First-principles data

In the lab, SnAuSr (Pnma) shows a volume of 25.91 Å³/atom (diffraction).
Task: estimate the HSE06 hybrid DFT result for SnAuSr (space group P4/nmm, tetragonal).
Answer: volume 28.6 Å³/atom

Task: estimate the DFT-LDA result for Si2ClF5 (space group I4mm, tetragonal) (remark: doubtful: it relaxed to a cell whose proportions differ from the given one's by over 8%).
Answer: volume 17.7 Å³/atom

Q: What does PET-OMAD-S (machine-learned potential) give for TlRb2NaF6 (space group R-3, rhombohedral) (ε_biax = -2.25% in the (0001) plane)?
A: The energy relative to the unstrained cell is 3.126 meV/atom and the mean in-plane stress, positive in tension is -1.311 GPa.

Task: estimate the DD-r²SCANH result for BiSbTe5 (space group Cm, monoclinic) (-2% axial strain in the [010] direction).
Answer: calculated band gap 0.87 eV

Q: What does PBEsol+DMFT give for MnCaSe2O8 (space group C2/m, monoclinic) (keeping the CaMnS2O8 lattice)?
A: The largest lasting moment of a d shell in the paramagnet is 4.833 μB and the largest instantaneous moment of a d shell is 4.850 μB.

When CuCeGe (P63/mmc) is measured, the ordered moment is 1.11 μB (for Ce, 1.5 K, neutron powder diffraction).
Task: estimate the r2SCAN meta-GGA result for CuCeGe (space group P6_3/mmc, hexagonal).
Answer: density of states within about 0.2 eV of the Fermi level 0.632 states/eV per atom, spin polarisation near the Fermi level 83.01 % and largest spin moment on one atom 0.968 μB

Q: What does HSE06 hybrid DFT give for Sc2S (space group P-3m1, trigonal) (+2.4% axial strain in the [1-100] direction)?
A: The density of states within about 0.2 eV of the Fermi level is 0.802 states/eV per atom, the mean Fermi velocity is 2.865 10⁵ m/s, the energy relative to the unstrained cell is 2.689 meV/atom and the uniaxial stress, positive in tension is 2.460 GPa.

Q: What does MACE-MPA-0 (machine-learned potential) give for InGa3Al4As8 (space group R3m)?
A: The bulk modulus is 70 GPa.

Q: What does DFT (PBEsol) give for ZnMgSe2 (space group R3m, rhombohedral) (ε_biax = +1.5% in the (0001) plane)?
A: The volume is 24.7 Å³/atom.

Q: What does r²SCAN+SOC give for PtMgCuSb (space group F-43m, cubic)?
A: The volume is 16.8 Å³/atom.

Task: estimate the vdW-DF3-opt2 result for V4C (space group I4_1/amd, tetragonal).
Answer: density of states within about 0.2 eV of the Fermi level 0.705 states/eV per atom

Q: What does r2SCAN meta-GGA give for Ir2CuCr3Zr6 (space group Cmmm, orthorhombic)?
A: The net moment is 0.33 μB/atom.

Q: What does DFT (PBEsol) give for YTlPbI6 (space group P312)?
A: The calculated smallest direct gap is 2.985 eV.

Q: What does r2SCAN meta-GGA give for Sc6YGaO12 (space group R-3)?
A: The volume is 12.0 Å³/atom.

Task: estimate the evGW0@PBEsol result for Ga4In2PAs5 (space group Pmm2, orthorhombic) (-2.4% axial strain in the [001] direction).
Answer: calculated smallest direct gap 0.958 eV

Q: What does PET-OMAD-S (machine-learned potential) give for Ti4ZnInO2 (space group P-6m2) (+2.4% biaxial strain in the (10-10) plane)?
A: The volume is 13.8 Å³/atom.